Calculated properties

According to r2SCAN+rVV10, Ag<sub>2</sub>SbSe<sub>3</sub> in Pnma has a formation energy of -0.17 eV per atom.

At the HSE06+D3 level, CdBeTe<sub>2</sub> in I-42d shows a formation energy of -0.44 eV per atom.

At the r2SCAN+U level, Cu5FeO8 in F-43m shows a formation energy of -0.92 eV per atom.

According to r2SCAN, Lu<sub>4</sub>HfN<sub>5</sub> in I4/mmm has a formation energy of -2.05 eV per atom.

At the r2SCAN level, V<sub>2</sub>FeB<sub>2</sub> in P4/mbm shows a formation energy of -0.69 eV per atom.

In experiments on AuSn (P63/mmc), the formation enthalpy is -30.5 kJ/mol, or -0.158 eV per atom (at 273 K, by metal solution calorimetry). According to r2SCAN, delta-AuSn has a formation energy of -0.13 eV per atom.

At the r2SCAN level, VCu<sub>2</sub> in I4/mmm shows a formation energy of 0.06 eV per atom.

According to r2SCAN, La<sub>16</sub>GeSi<sub>23</sub>O<sub>72</sub> in Cm has a formation energy of -3.31 eV per atom.

According to r2SCAN, BiZn<sub>2</sub>VO<sub>6</sub> in Pnma has a formation energy of -1.91 eV per atom.

At the r2SCAN level, Ti<sub>3</sub>Mn<sub>2</sub>Au in P4/mmm shows a formation energy of -0.24 eV per atom.

At the HSEsol level, Sr<sub>16</sub>CdZn<sub>7</sub>P<sub>16</sub> in P1 shows a formation energy of -1.06 eV per atom.

At the r2SCAN level, KSrP in Pnma shows a formation energy of -0.92 eV per atom.